CsO3Cl (R3m), in the CsO3Br lattice; r²SCAN; calculated band gap 5.91 eV
Sn3PtS6Se2 (P3m1), under uniaxial strain of +2.4% in the [11-20] direction; HSE06+D3(BJ); calculated band gap 0.75 eV
MgCd2ZnS4 (R3m); M06-2X; calculated band gap 4.94 eV
YB2 (Cmcm); HSE12+SOC; calculated band gap 0.00 eV [measured: YB2 (P6/mmm): band gap = 0 eV (metallic, no gap)]
Nb3N (P-6m2); HSE06; calculated band gap 0.00 eV
W4Ti3 (R3m); HSE06; calculated band gap 0.00 eV
SnGe3Se3Te (Pm), -2.4% biaxial strain in the (001) plane, other dimensions held; rVV10; calculated band gap 0.30 eV
WC-type niobium nitride (P-6m2), -3% [11-20] uniaxial strain, lateral dimensions fixed; AM05; calculated band gap 0.00 eV [measured: unstrained NbN (δ, cubic, Fm-3m): band gap = 0 eV (a metal, no gap)]
Mg3BeP2N6 (P1); sX-LDA; calculated band gap 5.07 eV
MgGa2Si2 (I4/mmm); mBEEF; calculated band gap 0.00 eV
ordered W0.75Mo0.25 (R-3m); SOGGA; calculated band gap 0.00 eV
Nb2AuC (R-3m), +1.5% biaxial strain in the (10-10) plane, other dimensions held; HSE06; calculated band gap 0.00 eV
LiScPtSn (F-43m), +3% biaxial strain in the (001) plane; TPSS; calculated band gap 0.60 eV
α-titanium; HSE06; calculated band gap 0.00 eV [measured: band gap = 0 eV (a metal, no gap)]
Fe3CuNi2Ge2 (Fmmm); HSE06; calculated band gap 0.00 eV
HfTi3C2N2 (P4/mmm); SCAN; calculated band gap 0.00 eV
VCu (Pmma), in the VPt lattice; vdW-DF3-opt2; calculated band gap 0.00 eV
Be2PN3 (Cmc2_1), under uniaxial strain of -0.75% in the [001] direction; HISS; calculated band gap 7.14 eV
Cd3MgS3Se (R3m); HSE06; calculated band gap 2.46 eV
zinc metavanadate (ZnV2O6) (Amm2), (001) biaxial strain, ε∥ = +2%, ε⊥ = 0; WC; calculated band gap 1.59 eV [measured: unstrained ZnV2O6 (C2/m): band gap = 2.09 eV (powder, diffuse reflectance)]
HfSe (P-6m2); LDA; calculated band gap 0.00 eV
Ga2SSe2 (I4_1md); PBEsol; calculated band gap 1.77 eV
Sr3Au2Mg2P4 (P-3m1), in the Sr3Ag2Mg2P4 lattice; LDA; calculated band gap 0.00 eV
Ba3Ga2WO9 (P-3m1), in the Ba3In2WO9 lattice; HISS+SOC; calculated band gap 4.60 eV